* La4MgN4Zn in Cmmm: PBEsol energy of formation -1.05 eV/atom
* C15 NbCr2 in Fd-3m: BEEF-vdW lowest optical phonon at the zone centre (negative if imaginary) 189.8 cm⁻¹
* AlCo3Ge2 in P6/mmm: MACE-MPA-0 (machine-learned potential) shear modulus (Hill average) 86.91 GPa, Young's modulus (Hill average) 221.3 GPa, elastic constant C11 271.9 GPa, elastic constant C12 113.9 GPa, elastic constant C13 82.35 GPa, elastic constant C33 368.4 GPa
* CdCrF6Ga in P312: PBEsol+DMFT largest lasting moment of a d shell in the paramagnet 2.935 μB, largest instantaneous moment of a d shell 3.019 μB
* Cr2MnSe4 in P-1: r2SCAN (remark: doubtful) computed band gap 0.86 eV
* MgTe2Zn in P-4m2, +1.5% biaxial strain in the (100) plane, other dimensions held: DD-RSH-CAM computed band gap 2.58 eV
* BN in F-43m: PET-OMAD-S (machine-learned potential) (remark: without LO-TO splitting) top optical phonon 1026 cm-1; vs measured: highest zone-centre phonon = 1054 cm⁻¹
* AlGa3P2Sb2 in Cmm2, +3% uniaxial strain along [001]: MGGAC computed band gap 1.07 eV
* Ba2Cd3O6Zn in C2: WC energy of formation -1.75 eV/atom
* Rb2InH5 in I4mm: LDA mean electron mass 0.71 m_e
* Cd2Hg2S3Se in Pmm2: Stillinger-Weber (force field) shear modulus (Hill average) 30.08 GPa, Young's modulus (Hill average) 77.56 GPa, Poisson's ratio (Hill average) 0.289, longitudinal speed of sound in a polycrystal 3.958 km/s, transverse speed of sound in a polycrystal 2.155 km/s, elastic Debye temperature 242.6 K
* CN2Zn in R-3m: rVV10 computed band gap 1.94 eV; vs measured: CN2Zn (I-42d): band gap = 4.32 eV (indirect gap)
* CoB in P63/mmc, on the lattice of PtB: HISS density of states within about 0.2 eV of the Fermi level 0.283 states/eV per atom, spin polarisation near the Fermi level -20.93 %, largest spin moment on one atom 2.063 μB
* BaMg2O3 in Immm, -0.75% biaxial strain in the (010) plane: PBEsol energy relative to the unstrained cell 1.001 meV/atom, mean in-plane stress, positive in tension -1.567 GPa
* CaF2 in Fm-3m, -2% uniaxial strain along [110]: r2SCAN+D4 lowest optical phonon at the zone centre (negative if imaginary) 256.2 cm⁻¹, mean electronic relative permittivity 2.200, long-wavelength refractive index (mean over directions) 1.483; vs measured: unstrained CaF2 (Fm-3m): electronic permittivity = 2.036 (extrapolated from visible refractive index, refractive index dispersion), refractive index = 1.43 (mean index)
* Cd4MgTe5 in I-4m2: AM05 lowest optical phonon at the zone centre (negative if imaginary) 27.17 cm⁻¹
* HfTa2NbC4 in Pmm2: r2SCAN+SOC density of states within about 0.2 eV of the Fermi level 0.309 states/eV per atom
* Ba2STe in R3m: PBEsol volume 36.7 Å³/atom
* LiPdRhZn in F-43m: PBEsol energy of formation -0.34 eV/atom
* CaCd5 in P6/mmm: r2SCAN+SOC density of states within about 0.2 eV of the Fermi level 0.355 states/eV per atom
* F6FeLa in Fm-3m, +0.8% biaxial strain in the (110) plane: HSE06 largest spin moment on one atom 4.293 μB, energy relative to the unstrained cell 0.927 meV/atom, mean in-plane stress, positive in tension 0.948 GPa
* BiO3Sb in Pna21: LDA volume 16.6 Å³/atom
* InLu2O6Sn3 in C2/m, -1% biaxial strain in the (010) plane: PBEsol volume 16.0 Å³/atom
* Se3TeY2 in P-4m2: SevenNet-0 (machine-learned potential) lowest optical phonon at the zone centre (negative if imaginary) 49.52 cm⁻¹